CoNb4P (P4/mcc, tetragonal) / PBE / maximum atom-resolved spin moment: 0.000 μ_B
Pt2Fe5Ru (Cmmm, orthorhombic), +1.5% shear strain between [100] and [010] / revPBE / net spin moment: 1.80 Bohr magnetons per atom
orthorhombic tridymite (silica) (C222_1, orthorhombic), -2% biaxial strain in the (001) plane / HSE06 / theoretical E_g (direct): 7.410 eV; vs experiment: unstrained SiO2 (P42/mnm): optical gap 8.75 eV (single crystal, 290 K, optical absorption threshold)
ordered Mg0.5Zn0.5O (P3m1, trigonal), P3m1 order with 33% unlike pairs / PBE / E_form: -2.05 eV per atom